Task: estimate the PBEsol result for TiZrSn2O6 [P4mm, No. 99] (remark: doubtful).
Answer: conduction-band effective mass 0.94 m_e

Task: estimate the PBE result for Al3BiO6 [Cm, No. 8].
Answer: V/N 12.1 Å3/atom

Q: What does SevenNet-l3i5 (machine-learned potential) give for rock-salt CdTe [Fm-3m]?
A: The V/N is 28.8 Å3/atom.
When CdTe (F-43m) is measured, the volume is 34.01 Å³/atom (diffraction).

Task: estimate the LDA result for HfVO4 [I-4m2] (started as I-4m2).
Answer: E_f -3.29 eV/atom

Q: What does HSE06@PBE give for an isolated sheet of cadmium diiodide?
A: The EA is 3.65 eV.

Q: What does PBE give for CuMnTe2 [P-3m1, No. 164] (shear strain of +3% between the [11-20] and [0001] directions)?
A: The nearest-neighbor distance averaged over all atoms is 2.775 Å, the minimum first-shell distance around Cu is 2.765 Å and the longest center-to-vertex distance in the Cu coordination polyhedron is 2.964 Å.

Task: estimate the PBEsol result for In3GaSbBi3 [Pmm2, No. 25] (under uniaxial strain of +0.5% in the [100] direction).
Answer: longest center-to-vertex distance in the Bi coordination polyhedron 3.135 Å and average lateral strain -0.196 %

Q: What does HSE06 give for TiPbO2S [P4mm, No. 99]?
A: The theoretical VBM–CBM gap is 1.46 eV.

Q: What does BLYP give for cubic aluminum trifluoride?
A: The conduction-band effective mass is 0.88 m_e.

Q: What does PBE give for ordered Ga0.5Al0.5N [P3m1, No. 156] (+2% (0001) biaxial strain)?
A: The V/N is 11.5 Å3/atom.

Q: What does SCAN give for ScCd3C [Pm-3m]?
A: The theoretical VBM–CBM gap is 0.00 eV.

Q: What does LDA+U give for GeZnO2 [Cmmm, No. 65]?
A: The V/N is 14.3 Å3/atom.

Q: What does r2SCAN give for TiZr2HfN4 [C2, No. 5] (remark: doubtful: it includes the strain energy of another functional's geometry)?
A: The E_f is -1.89 eV/atom.

Q: What does r2SCAN+D3(BJ) give for LiAsSe2 [C2/m]?
A: The directional harmonic mean hole mass ⟨1/mh*⟩⁻¹ is 0.346 m_e.

Q: What does r2SCAN+rVV10 give for GeBi3SbSe7 [P3m1, No. 156]?
A: The E_f is -0.35 eV/atom.

Q: What does HSE06 give for Au2P [Fd-3m, No. 227]?
A: The theoretical VBM–CBM gap is 0.00 eV.

Task: estimate the rigid-ion Morse (force field) result for ordered Ge0.25Sn0.75O2 [C2/m, No. 12].
Answer: bulk modulus B0 229 GPa

Q: What does HSE06@PBE give for ferroelectric sodium nitrite (+2% [010] uniaxial strain, lateral dimensions fixed)?
A: The theoretical minimum direct band gap is 4.588 eV.
Experimentally, unstrained NaNO2 (Imm2) has an optical gap of 3.14 eV (293 K).

Q: What does PBE give for GaAgSi [F-43m, No. 216]?
A: The VRH-averaged elastic modulus E is 10.45 GPa and the Poisson's ratio (Hill) is 0.475.

Task: estimate the HSE06@PBE result for ordered GaSe0.875S0.125 [Pm, No. 6].
Answer: theoretical minimum direct band gap 1.779 eV

Q: What does r2SCAN give for ordered CdS0.5Se0.5 [P-6m2, No. 187] ((0001) in-plane biaxial strain of +2.4%, no out-of-plane cell relaxation) (remark: without LO-TO splitting)?
A: The highest optical phonon frequency at Γ is 203 cm^-1.

Task: estimate the WC result for Nb2NAsO [P2/m, No. 10] (at 2 GPa).
Answer: density of electronic states g(E) within roughly 0.2 eV on either side of the Fermi level 0.528 states/eV per atom

Q: What does PBE+D3(BJ) give for zinc blende aluminum monophosphide [F-43m, No. 216]?
A: The theoretical minimum direct band gap is 3.315 eV.
In experiments on AlP (F-43m), the smallest direct gap is 3.62 eV.

Q: What does MACE-MPA-0 (machine-learned potential) give for SnCd2GeO6 [R3, No. 146] (remark: without LO-TO splitting)?
A: The highest optical phonon frequency at Γ is 675 cm^-1.

Task: estimate the PBE result for RbCsFCl [P4mm, No. 99].
Answer: stiffness matrix element C33 16.08 GPa, stiffness matrix element C44 3.37 GPa, Poisson's ratio (Hill) 0.313, polycrystalline P-wave velocity 2.579 km/s, shear sound speed (polycrystalline) 1.345 km/s and elastic Debye temperature θD 136.2 K

Task: estimate the PET-OMAD-S (machine-learned potential) result for carborundum [Amm2, No. 38] (+3% (001) biaxial strain) (remark: without LO-TO splitting).
Answer: highest optical phonon frequency at Γ 822 cm^-1
Measurements on unstrained SiC (3C (zinc blende), F-43m) find a highest zone-centre phonon of 797.5 cm⁻¹ (292 K, FTIR reflectance).

Q: What does LAK give for Nb2TaP3 [P-3m1, No. 164]?
A: The density of electronic states g(E) within roughly 0.2 eV on either side of the Fermi level is 0.646 states/eV per atom.

Task: estimate the WC result for MoNbN2 [P-3m1, No. 164] (+3% (11-20) biaxial strain).
Answer: density of electronic states g(E) within roughly 0.2 eV on either side of the Fermi level 0.427 states/eV per atom

Task: estimate the HSE06@PBE result for aluminium sulphide [R-3c, No. 167] (-1.5% (0001) biaxial strain).
Answer: theoretical VBM–CBM gap 3.28 eV
In the lab, unstrained Al2S3 (P61) shows a band gap of 4.1 eV.

Q: What does SevenNet-l3i5 (machine-learned potential) give for tantalum(III) nitride [P6_3/mmc, No. 194] (-1% (11-20) biaxial strain)?
A: The E_strained − E_unstrained is 3.739 meV per atom and the average of the two in-plane principal stresses (tension taken as positive) is -5.520 GPa.

Q: What does PBE0@PBE give for a sheet of GeBi2SeTe3 (remark: doubtful)?
A: The VBM depth below vacuum is 5.72 eV.

Q: What does r2SCAN give for face-centered cubic metallic silver?
A: The bulk modulus B0 is 104 GPa.
In experiments on Ag (Fm-3m), the bulk modulus is 100 GPa (fcc, commercial purity).